DFT results

| formula | symmetry | system | theory | result | expt. |
|---|---|---|---|---|---|
| monoclinic CsHS (cesium hydrosulfide) | P21/m, No. 11 | same cell size and shape as RbHS | r2SCAN | average nearest-neighbor distance 1.936 Å; average nearest-neighbor distance at the 10-coordinate Cs site 3.377 Å | - |
| tetragonal Ta8Hg | I4/mmm, No. 139 | - | PET-MAD-S 1.6 (machine-learned potential) | atomic volume 18.2 A^3/atom | - |
| trigonal ZnS (zinc sulphide) | P3m1, No. 156 | (10-10) biaxial strain, ε∥ = -1.5%, ε⊥ = 0 | HSE06 | calculated band gap 3.45 eV | unstrained ZnS (phase not stated): band gap = 3.6 eV (bulk) |
| beta-beryllium oxide | - | under uniaxial strain of +3% in the [100] direction | TASK | calculated band gap 9.48 eV | unstrained BeO (wurtzite, P63mc): band gap = 10.6 eV |